DFT results

We ran PBEsol+DMFT on TiSc₂Mg₂ (No. 139) and found that its largest lasting moment of a d shell in the paramagnet is 0.257 μB, its largest instantaneous moment of a d shell is 1.709 μB and its mass enhancement of the quasiparticles is 1.105.
We ran PBEsol on PdPtRhCr (No. 99) (-3% (100) biaxial strain) and found that its volume is 13.1 Å³ per atom.
When AlZn₂O₄ (No. 139) is calculated with PBEsol, the density of states within about 0.2 eV of the Fermi level is 0.731 states/eV per atom.
We ran AM05 on Al₄Ni₅Mo (No. 123) and found that its density of states within about 0.2 eV of the Fermi level is 0.595 states/eV per atom.
We ran LDA on In₂Pu (No. 227) and found that its density of states within about 0.2 eV of the Fermi level is 2.512 states/eV per atom, its spin polarisation near the Fermi level is 84.54 % and its largest spin moment on one atom is 5.363 μB.
We ran r2SCAN on AlIr₆Zn₅ (No. 71) (uniaxial [100] strain of -2%) and found that its volume is 13.4 Å³ per atom.
In experiments on unstrained Ni2YbGe2 (I4/mmm), the band gap is 0 eV (a metal, no gap). When Ni₂YbGe₂ (No. 139) (ε = +3% along [001], all other strain components zero) is calculated with WC, the theoretical band gap is 0.00 eV.
When Ru₄AgNi₂ (No. 44) is calculated with PET-OMat-S (machine-learned potential), the shear modulus (Hill average) is 102.0 GPa, the Young's modulus (Hill average) is 261.8 GPa, the Poisson's ratio (Hill average) is 0.283, the longitudinal speed of sound in a polycrystal is 5.540 km/s, the transverse speed of sound in a polycrystal is 3.046 km/s and the elastic Debye temperature is 423.6 K.
When SnNa₂Cl₆ (No. 225) is calculated with BLYP, the volume is 29.2 Å³ per atom.
We ran SCAN+rVV10 on Ga₆TeSe₂S₃ (No. 156) (remark: doubtful: it includes the strain energy of another functional's geometry) and found that its formation energy is -0.60 eV per atom.
When Ru2Co7Ni (P3m1) (at 20 GPa) is calculated with r2SCAN, the net magnetic moment is 1.18 μB per atom.
We ran r2SCAN on AlY₄S₃ (No. 139) and found that its formation energy is -1.82 eV per atom.
When ordered In₀.₂Ga₀.₆Al₀.₂Sb (No. 8) is calculated with LDA, the volume is 29.3 Å³ per atom.
We ran PBEsol on CoFe₂ (No. 164) (-2.4% (0001) biaxial strain) and found that its net magnetic moment is 2.23 μB per atom.
When TaO2 (I41/a) is measured, a = 13.32, c = 6.12 Å (diffraction). When TaO2 (phase not stated) is measured, the density is 10 g/cm³ (tetragonal). When TaO₂ (No. 88) is calculated with HSE06, the lattice constant a is 13.76 Å, the lattice constant c is 5.916 Å, the density is 10.10 g/cm³, the mean distance to the nearest neighbour is 1.973 Å, the shortest distance from Ta to its first shell of neighbours is 1.948 Å and the longest distance from Ta to its first shell of neighbours is 2.142 Å.
We ran HSE12 on Sr2NiTaO6 (Fm-3m) and found that its net magnetic moment is 0.10 μB per atom.